Calculated properties

formula  symmetry  functional  volume per atom [Å^3/atom]  measured
SiO2  Cmcm, #63  r²SCAN  18.1  SiO2 (P3121): volume = 12.58 Å³/atom (diffraction)
CuZnAs  F-43m, #216  r²SCAN  15.9  -
SrCo3(CO3)4  R3, #146  r²SCAN+U  10.6  -
MgHfIn2  P4/mmm, #123  r²SCAN  21.8  -
Zr4CoCu3  Pmm2, #25  r²SCAN  17.3  -
ordered Cd0.5Zn0.5Te  P-4m2, #115  r²SCAN+rVV10  31.2  -
C5H5AgClN3O3  P2_12_12, #18  r²SCAN+rVV10  11.4  volume = 12.00 Å³/atom (298 K, diffraction)
Pu2C2Cl  C2/c, #15  r²SCAN  18.1  -
Y3CuAl4  Pmmn  r²SCAN  22.0  -
Ti2Zn5Sn  Pbam, #55  r²SCAN  15.6  -
Mg2AlPaS6  R3, #146  r²SCAN  20.9  -
GaIBr  P1, #1  r²SCAN+rVV10  36.6  -
Hf3O  R-3c, #167  r²SCAN  17.1  -
LuVO4  P4/nbm, #125  r²SCAN  11.2  LuVO4 (I41/amd): volume = 12.80 Å³/atom (298 K, diffraction)
Ca3In2Sn4  C2/m, #12  r²SCAN  29.2  -
CsSb(SO4)F2  Pna2_1, #33  r²SCAN  17.3  -
V  Fd-3m  r²SCAN  13.8  V (Im-3m): volume = 13.83 Å³/atom (diffraction)
Sr2LaGaSe5  Cmc2_1, #36  r²SCAN+rVV10  28.0  -
Ba3WN4  Pmn21  r²SCAN  22.4  -
BaMgHgCl6  P312, #149  r²SCAN+rVV10  28.4  -
La3NiPd2  P2_1/m, #11  r²SCAN  24.7  -
Sn2TaS2  P6_3/mmc, #194  r²SCAN+rVV10  22.5  -
CaPdAu2  P4/mmm, #123  r²SCAN  18.4  -
ordered W0.75Mo0.25  P4/mmm, #123  r²SCAN  15.8  -